Calculated properties

According to DFT-r2SCAN, Ca4As2HBr [R3m] (R3m order with 20% unlike pairs) has a relative energy vs. the R-3m ordering with 40% heteroatomic pairs of 130.3 meV/atom.
According to MS0, Na2SrS2 [P-3m1] has a cell volume per atom of 24.5 Å³/atom.
According to r2SCAN+D3(BJ)+SOC, Ba3Ag2Sb4 [C2/m] (remark: doubtful: it includes the strain energy of another functional's geometry) has an E_f of -0.84 eV atom⁻¹.
At the rVV10 level, C12H4N2Se2 [P-1] shows a computed energy band gap of 0.31 eV.
According to PBEsol+SOC, rutile MoO2 [P4_2/mnm] has a largest single-atom μ_orb (magnitude) of 0.067 Bohr magnetons.
As measured, unstrained Ag (P63/mmc) has a volume of 18.04 Å³/atom (diffraction). According to SCC-DFTB (tight binding), 4H hexagonal Ag (-2% [0001] uniaxial strain) has a cell volume per atom of 19.2 Å³/atom.
At the DFT-r2SCAN level, Y2W [I4/mmm] (at 2 GPa) shows a lowest optical phonon frequency at Γ (imaginary shown as negative) of 100.5 cm⁻¹.
At the PET-OMat-S (machine-learned potential) level, Ba3GeAlSn2 [Imm2] (-1.5% uniaxial strain along [100]) shows a cell volume per atom of 35.3 Å³/atom.
According to DFT-r2SCAN, Ni5Pt2Co [I4/mmm] (+0.75% [001] uniaxial strain) has a DOS near E_F (about ±0.2 eV) of 1.010 states/eV per atom, a spin polarization P close to the Fermi level of -65.68 % and a largest on-site spin moment of 2.110 Bohr magnetons.
At the DFT (LDA) level, Al4Ru5Nb [P4/mmm] shows a DOS near E_F (about ±0.2 eV) of 0.613 states/eV per atom.
At the mTASK level, C3H5N3O8 [Cmc2_1] shows a computed energy band gap of 4.81 eV.
According to M06-SX, Y2Pt4PbGa [P-3m1] has a DOS near E_F (about ±0.2 eV) of 0.398 states/eV per atom.